Simulation summary

CuScSTe [C2/m, #12] was studied in SevenNet-l3i5+D3(BJ) (machine-learned potential), where its E_form equals -1.08 eV/atom.
Measurements on YTaO4 (M' monoclinic, P2/c) find a formation enthalpy of -2067 kJ/mol, or -3.571 eV/atom (powder, 298 K, oxide melt solution calorimetry with literature oxide enthalpies). YTaO4 [P4/nbm] was studied in PBEsol, where its E_form equals -3.32 eV/atom.
Within rev-vdW-DF2, PtSn3S4Se4 [P3m1, #156] (remark: doubtful: it includes the strain energy of another functional's geometry) is found to have an E_form of -0.45 eV/atom.
Within r²SCAN, TaNiSi [F-43m] is found to have an E_form of -0.36 eV/atom.
Ba3GeS3O2 [Cmm2, #35] was studied in HSE06 (remark: doubtful: it includes the strain energy of another functional's geometry), where its E_form equals -2.03 eV/atom.
Al2Pt3PdZr2 [P3m1, #156] was studied in r²SCAN, where its E_form equals -1.16 eV/atom.
Within PET-OMat-S (machine-learned potential), PbBaTe2 [R-3m, #166] is found to have an E_form of -1.08 eV/atom.
Within r²SCAN, ZrNbC [P3m1, #156] is found to have an E_form of -0.63 eV/atom.
AlCo3Mn2 [Cmmm, #65] was studied in MACE-MPA-0 (machine-learned potential), where its E_form equals -0.23 eV/atom.
BiCdP [I2_12_12_1, #24] was studied in PBEsol, where its E_form equals 0.07 eV/atom.
Al6Ge5 [R-3c, #167] was studied in LDA (remark: doubtful: it includes the strain energy of another functional's geometry), where its E_form equals 0.03 eV/atom.
Within BEEF-vdW, SnGeO2 [Pc, #7] is found to have an E_form of -1.32 eV/atom.
Within BEEF-vdW, WTaCSe2 [P3m1, #156] is found to have an E_form of -0.47 eV/atom.
Within LDA, PtTi2ZrO [I4/mcm, #140] (remark: doubtful: it includes the strain energy of another functional's geometry) is found to have an E_form of -1.73 eV/atom.
AlKSbH [R3m, #160] was studied in PET-MAD-S 1.6 (machine-learned potential), where its E_form equals -0.45 eV/atom.
Al3CuMg3Ge2 [P-62m, #189] was studied in optB88-vdW (remark: doubtful: it includes the strain energy of another functional's geometry), where its E_form equals -0.20 eV/atom.